Calculated properties

PBEsol predicts that cubic AuMn (No. 221) (remark: not the ground state) has a magnetic moment per atom of 2.0 Bohr magnetons per atom.
WC gives L10 NiFe a magnetic moment per atom of 1.6 Bohr magnetons per atom. Experiment gives Fe0.5Ni0.5 (alloy, Fm-3m) a saturation moment per atom of 1.69 μB (experimental value quoted from Swartzendruber et al.).
PBE+U predicts that orthorhombic FeV2O5 (No. 63) has a magnetic moment per atom of 0.8 Bohr magnetons per atom.
PBEsol predicts that monoclinic Ag3CuCo2Sn2 (No. 6) (with the lattice vectors of Ag3CuPd2Sn2) has a magnetic moment per atom of 0.2 Bohr magnetons per atom.
r²SCAN+rVV10 predicts that trigonal MnMoPAs (No. 156) (remark: not the ground state) has a magnetic moment per atom of 0.6 Bohr magnetons per atom.
PBEsol predicts that tetragonal Fe6Ga2C (No. 123) (biaxial ε_∥ = -1.2%, (100) plane) has a magnetic moment per atom of 1.1 Bohr magnetons per atom.
PBEsol gives orthorhombic Mn3Co2Ni (No. 65) a magnetic moment per atom of 2.1 Bohr magnetons per atom.
PBE predicts that a sheet of VTe2 has a magnetic moment per atom of 0.3 Bohr magnetons per atom.
BLYP gives rhombohedral VNi2AlO6 (No. 146) a magnetic moment per atom of 0.4 Bohr magnetons per atom.
rSCAN gives hexagonal Hf6VSiC4 (No. 187) (with the lattice vectors of Ti6VSiC4) a magnetic moment per atom of 0.1 Bohr magnetons per atom.
PBEsol gives tetragonal FePd3Cu3Al (No. 115) (biaxial ε_∥ = +2.4%, (001) plane) a magnetic moment per atom of 0.5 Bohr magnetons per atom.
PBE+U gives hexagonal Rb3CrGe2O7 (No. 194) a magnetic moment per atom of 0.2 Bohr magnetons per atom.
r²SCAN gives orthorhombic NaNiNO4 (No. 62) a magnetic moment per atom of 0.3 Bohr magnetons per atom.
PBE gives tetragonal Mn6Ga2CN (No. 123) a magnetic moment per atom of 0.7 Bohr magnetons per atom.
optB88-vdW gives cubic Co3O4 (remark: not the ground state) a magnetic moment per atom of 0.4 Bohr magnetons per atom.
PBE predicts that BiNiO3 (R3c) has a magnetic moment per atom of 0.1 Bohr magnetons per atom.
PBEsol gives tetragonal Sr2TiFeO6 (No. 123) (with the lattice vectors of Sr2RuFeO6) a magnetic moment per atom of 0.3 Bohr magnetons per atom.
PBE+U gives tetragonal Sr2Co2SnO7 (No. 113) a magnetic moment per atom of 0.0 Bohr magnetons per atom.
WC gives hexagonal Fe2Cu2InAl (No. 187) (at 10 gigapascals) a magnetic moment per atom of 0.7 Bohr magnetons per atom.
PBE+U gives monoclinic MnBiS2Cl (No. 12) (+3% biaxial strain parallel to (001), zero out-of-plane strain) a magnetic moment per atom of 1.0 Bohr magnetons per atom.
PBE+U gives monoclinic Li2Cr3NbO8 (No. 9) a magnetic moment per atom of 0.0 Bohr magnetons per atom.
LAK predicts that orthorhombic VTa2NbO8 (No. 35) has a magnetic moment per atom of 0.3 Bohr magnetons per atom.
rSCAN gives rhombohedral Li2NbOsO6 (No. 148) a magnetic moment per atom of 0.3 Bohr magnetons per atom.
PBEsol gives monoclinic MnFePt2Ni4 (No. 12) (+0.75% [001] uniaxial strain) a magnetic moment per atom of 1.2 Bohr magnetons per atom.
PBE gives tetragonal Fe5Co4Pt (No. 123) a magnetic moment per atom of 2.1 Bohr magnetons per atom.
RPBE predicts that tetragonal MnCdO2 (No. 123) (with the lattice vectors of MgCdO2) has a magnetic moment per atom of 1.2 Bohr magnetons per atom.
AM05 gives hexagonal CrSb (No. 194) (wurtzite starting geometry) a magnetic moment per atom of 1.5 Bohr magnetons per atom.
SCAN gives MoFeSn (P63/mmc) (-2% biaxial strain in the (0001) plane) a magnetic moment per atom of 0.0 Bohr magnetons per atom.
PBE gives hexagonal BiVS4 (No. 187) ((10-10)-layered antiferromagnetic order) a magnetic moment per atom of 0.0 Bohr magnetons per atom.
PBE gives monoclinic CuCrO2 (No. 12) (with the lattice vectors of PdCrO2) a magnetic moment per atom of 0.0 Bohr magnetons per atom.
PBEsol predicts that Pb2MnS3 (C2/m) (+1.6% biaxial strain in the (100) plane) has a magnetic moment per atom of 0.0 Bohr magnetons per atom.
PBE predicts that cubic CoF3 (No. 221) (remark: doubtful) has a magnetic moment per atom of 0.8 Bohr magnetons per atom.